crystal & symmetry & system & method & remark & result & measured \\
\hline
Ti1 U1 & P6/mmm & - & r2SCAN meta-GGA & - & volume 18 Å³ per atom & - \\
F13 Ge2 N1 Sc2 & P-1 & start: HSE06 & GW (G0W0@HSE06) & - & calculated band gap 5.4 eV & - \\
Ba1 N18 Ti18 & P4/mmm & (001) surface, alternative termination & r2SCAN meta-GGA & - & work function 2.2 eV & - \\
CuAl2-type FeSn$_{2}$ & - & double counting: fixed, bands: r2scan, kelvin: 600 & r2SCAN+DMFT at 600 K with a fixed double counting & - & magnetic ions' share of the states at the poorer edge of the gap by DMFT, taken as 0 if there is no gap or a wide band sets it 0.00 % & - \\
Hf1 Te3 & P2$_{1}$/m & - & optB86b-vdW & - & net magnetic moment 0.0 μB per atom & - \\
Mg3InN3 & R3m & - & r2SCAN meta-GGA & - & volume 13 Å³ per atom & - \\
As3 Ga5 P2 & Cmc2$_{1}$ & - & HSE06 hybrid DFT & - & calculated least direct gap 1.66 eV; density 4.82 g/cm³; energy above competing phases 13 meV/atom & GaAs0.6P0.4 (alloy, F-43m): band gap = 1.91 eV (300 K) \\
Cu1 Sn1 V2 & P4/mmm & - & r2SCAN meta-GGA & - & volume 15 Å³ per atom & - \\
Mn3 Ni2 Th1 & P6/mmm & - & r2SCAN meta-GGA & - & net magnetic moment 0.0 μB per atom & - \\
Al1 Ba1 Ni1 Si2 & P3m1 & - & r2SCAN meta-GGA & - & calculated band gap 0.0 eV & - \\
SnGe2O5 & P-1 & - & r2SCAN+rVV10 & - & volume 12 Å³ per atom & - \\
Cu2 Ga2 Se5 Ta1 & P1 & - & r2SCAN+rVV10 & - & formation energy -0.6 eV per atom & - \\
Co1 Cr1 Si2 Y1 & P4/nmm & - & r2SCAN meta-GGA & - & shear modulus 92 GPa; Young's modulus 222 GPa & - \\
YRhGaSb3 & P4mm & - & r2SCAN+rVV10 & - & net magnetic moment 0.0 μB per atom & - \\
Fe4 Ge3 & P-4m2 & - & r2SCAN meta-GGA & - & density 7.21 g/cm³; energy above competing phases 69 meV/atom; cohesive energy 4.32 eV/atom; states at Fermi level 0.34 per eV per atom & - \\
ScAl2N3 & P3m1 & - & r2SCAN meta-GGA & - & largest atomic moment 0.35 μB; magnetisation 0.01 T; size of the spin polarisation at Fermi level 64 %; lead of parallel spins over the best other order 8 meV per magnetic atom & - \\
Pt3 Th1 & Pm-3m & - & r2SCAN meta-GGA & - & volume 19 Å³ per atom & - \\
Fr2CsScF6 & Fm-3m & - & HSE06 hybrid DFT & - & calculated least direct gap 8.10 eV & - \\
Ag2 C1 F6 O2 Ru1 & P-1 & - & HSEsol & - & formation energy -1.5 eV per atom & - \\
Li2Pt5Al & Immm & - & r2SCAN meta-GGA & - & shear modulus 85 GPa; Young's modulus 220 GPa & - \\
Ga1 Mn1 & Pmma & - & r2SCAN meta-GGA & - & formation energy -0.2 eV per atom & - \\
B1 Cr8 & Pmmm & - & r2SCAN meta-GGA & - & volume 12 Å³ per atom & - \\
As2 Ca3 & R-3c & (11-26) surface & r2SCAN meta-GGA & perhaps lowered by a distortion & surface energy 0.6 J/m² & - \\
zincblende BeO & - & - & r2SCAN+rVV10 & - & formation energy -3.0 eV per atom & BeO (P63mc): formation enthalpy = -609.4 kJ/mol (298 K, Kubaschewski thermochemical tables) \\